1. L12 LuPt₃ in Pm3̄m, cubic: B3LYP unit-cell parameter a 4.124 Å; vs lab value: a = 4.027 Å (diffraction)